{"compound": "Ni₄GeSi₃", "space_group": "#6", "method": "RPBE", "remark": "doubtful: it includes the strain energy of another functional's geometry", "formation energy per atom [eV/atom]": -0.4}
{"compound": "AgNaClBr", "space_group": "#156", "method": "PET-OMat-S (machine-learned potential)", "bulk modulus B_0 [GPa]": 20}
{"compound": "Tl₂Ga₂SSe₃", "space_group": "#156", "method": "r²SCAN+D3(BJ)-ATM", "computed VBM–CBM gap [eV]": 0.5}
{"compound": "Ga4SeS3", "system": "sheet, +1.6% uniaxial strain in its plane, at right angles to a shortest lattice vector, other dimensions held", "method": "DFT-r2SCAN", "remark": "doubtful", "EA [eV]": 3.8}
{"compound": "MgCdF₄", "space_group": "#65", "method": "DFT-PBE", "remark": "without LO-TO splitting", "maximum zone-center phonon frequency (no LO-TO splitting) [cm^-1]": 470}
{"compound": "L12 SnNi₃", "space_group": "#221", "method": "DFT-PBE", "formation energy per atom [eV/atom]": -0.2, "measured": "SnNi3 (P63/mmc): formation enthalpy = -93.8 kJ/mol"}
{"compound": "vacancy-ordered double perovskite Rb₂TeBr₆", "space_group": "#225", "method": "PBE0@PBE", "computed VBM–CBM gap [eV]": 3.4, "measured": "optical gap = 2.07 eV (powder, UV-visible absorption edge)"}
{"compound": "BaCaTi₂O₆", "space_group": "#123", "system": "+1.5% biaxial strain in the (001) plane, other dimensions held", "method": "DFT-PBE", "effective mass of electrons [m0]": 0.57}
{"compound": "GeSi₂O₆", "space_group": "#5", "system": "+1% biaxial strain in the (010) plane", "method": "rigid-ion Morse (force field)", "volume [Å³/atom]": 14}
{"compound": "Cd4Rh2HgSi", "space_group": "R3m", "method": "optB88-vdW", "formation energy per atom [eV/atom]": 0.0}
{"compound": "KBi₂", "space_group": "#227", "method": "PBEsol+D3(BJ)", "remark": "doubtful: it includes the strain energy of another functional's geometry", "formation energy per atom [eV/atom]": -0.3}
{"compound": "Mg₂SnSiP₄", "space_group": "#5", "method": "DFT-PBE", "effective mass of electrons [m0]": 0.37}